Si3GeC6 [Cm], +1.2% uniaxial strain along [100] by HSE06 => computed E_g 1.22 eV
orthorhombic TiSiGe [Amm2], -0.75% isotropic strain within the (010) plane by PBEsol => volume per atom 14.6 Å3/atom
tetragonal AlWTa2 [P4/mmm] by PBEsol => elastic-constant Debye temperature T_D 329.6 K
orthorhombic VTi3N4 [Cmmm] by PET-OMAD-S (machine-learned potential) => volume per atom 9.1 Å3/atom
CsSr2BiO5 [Immm] by HSE06 => ρ_calc 6.258 g cm⁻³, mean nearest-neighbor separation 2.302 Å, unit cell dimension a 4.271 Å, lattice parameter b 6.458 Å, c-axis lattice parameter 11.49 Å, average Cs-site bond length (10 nearest neighbors) 3.233 Å
CdSnBi2 [P4/mmm] by LAK => DOS within ~0.2 eV of E_F 0.489 states/eV per atom, avg. Fermi velocity v_F 8.315 10⁵ m/s
orthorhombic Al2CoLu [Cmcm] by r2SCAN => softest optical mode frequency at q = 0 (negative if unstable) 93.81 cm-1
LaB4C4 [P-6m2], -1.2% biaxial strain in the (0001) plane by MS2 => DOS within ~0.2 eV of E_F 0.404 states/eV per atom, total energy per atom referenced to zero strain 7.320 meV/atom, mean in-plane stress (negative in compression) -7.042 GPa
tetragonal In2Pt5Sc [I4/mmm], -0.75% isotropic strain within the (001) plane by LDA => computed E_g 0.00 eV
trigonal Sn2CuPd2Au [P3m1], -0.5% uniaxial strain parallel to [1-100] by r2SCAN => volume per atom 17.1 Å3/atom
tetragonal Pd9CoMn2 [P4/mmm] by PBEsol => net magnetization 1.02 μB per atom
trigonal Mo3TiSe7Te [P3m1] by optB88-vdW => DOS within ~0.4 eV of E_F 0.211 states/eV per atom
hexagonal InSc2Se [P63/mmc] by LDA => formation energy -1.11 eV/atom
tetragonal CdAu3 [I4/mmm], +2% uniaxial strain parallel to [110] by PET-OMat-S (machine-learned potential) => volume per atom 18.6 Å3/atom [experiment: unstrained CdAu3 (P4/mmm): volume = 17.46 Å³/atom (diffraction)]
21H-SiC, (0001) in-plane biaxial strain of +2%, no out-of-plane cell relaxation by PBEsol => directionally averaged hole effective mass (harmonic mean) 0.566 mₑ, total energy per atom referenced to zero strain 14.98 meV/atom, mean in-plane stress (negative in compression) 11.12 GPa [experiment: SiC (6H, P63mc): hole mass = 1 m_e (p-type, Hall measurements)]
monoclinic GaAgMg2SeS3 [Cm] by GW (G0W0 from HSE06) => computed E_g^dir 3.692 eV
Mg2V2O7 [P-1] by HISS => volume per atom 12.0 Å3/atom [experiment: volume = 12.13 Å³/atom (diffraction)]
Ag2NiAu [P4/mmm], at 1.5 GPa by TPSS => volume per atom 15.3 Å3/atom
monoclinic CdSiO3 [P21/c], +2% uniaxial strain parallel to [010] by PBEsol => softest optical mode frequency at q = 0 (negative if unstable) 34.75 cm-1, average high-frequency dielectric constant 3.426, long-wavelength index of refraction (isotropic average) 1.851 [experiment: unstrained CdSiO3 (orthorhombic): refractive index = 1.739 (at 589 nm, single value)]
Pb4Bi4Se5Te5 [Pm], +1.6% biaxial strain in the (001) plane by rev-vdW-DF2 => volume per atom 32.2 Å3/atom
monoclinic CdLiKSe2 [C2/m] by PBEsol (remark: without LO-TO splitting) => highest phonon wavenumber at q = 0 (without LO–TO splitting) 362 cm-1
MgZrCu4 [F-43m] by r2SCAN => formation energy -0.16 eV/atom
Cs2Cu2ZrTe4 [C222], -0.75% biaxial strain in the (001) plane by HSE06 => longest Zr–neighbour distance in the first coordination sphere 2.723 Å, out-of-plane strain normal to (001) 0.424 %
orthorhombic NiIrHfSi2 [Cccm] by SevenNet-l3i5 (machine-learned potential) => K_0 198 GPa